| crystal | space group | system | functional | remark | result | experiment |
|---|---|---|---|---|---|---|
| HfZrC2 | R-3m | neutral C vacancy, 28-atom cell | GGA-PBEsol | - | density of states within about 0.4 eV of the Fermi level 0.199 states/eV per atom | - |
| LaScNb2O8 | No. 82 | neutral V(Nb) center (site 1 of 2), supercell size: 24 atoms | GGA-PBE | doubtful | largest spin moment on one atom 0.739 μB | - |
| Zn2SeTe | No. 156 | - | Stillinger-Weber (force field) | - | highest zone-centre vibration of the computed cell 314.3 cm⁻¹ | - |
| chalcopyrite AgAlS2 | - | Cu(Ag) center, 1-in-8 replacement | LDA+U | - | computed widest gap near the Fermi level 1.783 eV; computed gap between filled and empty levels 1.783 eV | undoped AgAlS2 (I-42d): band gap = 3.13 eV (single crystal, room-temperature gap) |
| InAl6 | No. 12 | (100)-oriented surface, 4.7 Å thin film | GGA-PBEsol | - | density of states within about 0.2 eV of the Fermi level 0.439 states/eV per atom | - |
| Cs2TiCl6 | Fm-3m | - | PET-MAD-S 1.6 (machine-learned potential) | - | volume 30.4 Å³/atom | volume = 29.64 Å³/atom (diffraction) |
| ScYAlN3 | No. 156 | (11-20)-oriented surface, 9.5 Å thin film | r²SCAN | - | computed smallest direct gap 1.613 eV | - |
| GaN | - | two-dimensional (2D) nanosheet | GGA-PBEsol | - | ionization energy 5.39 eV | - |
| NaLiAl2Se4 | No. 20 | - | GGA-PBEsol | - | computed widest gap near the Fermi level 2.519 eV; computed gap between filled and empty levels 2.519 eV | - |
| Ti2GeSi3 | No. 5 | (100)-oriented surface, 6.3 Å thin film | r²SCAN | doubtful: it includes the strain energy of another functional's geometry | surface energy 1.83 J/m2 | - |
| geikielite (MgTiO3) | No. 148 | (0001)-oriented surface, 13.9 Å thin film | GGA-PBEsol | - | ionization energy 5.93 eV | - |
| VNbC2 | No. 187 | (11-20)-oriented surface, 6.1 Å thin film | r²SCAN | - | density of states within about 0.2 eV of the Fermi level 0.571 states/eV per atom | - |
| Pt2GeSi | No. 51 | (100)-oriented surface, 7.4 Å thin film | vdW-DF | - | density of states within about 0.2 eV of the Fermi level 0.265 states/eV per atom | - |
| ZrMoS3Te | No. 156 | Ta(Zr) center, 1-in-4 replacement | PBE+D3(BJ) | - | density of states within about 0.4 eV of the Fermi level 0.476 states/eV per atom | - |
| w-BN | - | (11-20)-oriented surface, 11.5 Å thin film | WC | - | computed smallest direct gap 4.230 eV | BN (hexagonal (layered), P63/mmc): smallest direct gap = 6.42 eV (film, 300 K, photocurrent excitation spectroscopy) |
| TiNbGe2Si2 | C2 | (100) surface, 8.5 Å film | GGA-PBE | doubtful: it includes the strain energy of another functional's geometry | surface energy 1.62 J/m2 | - |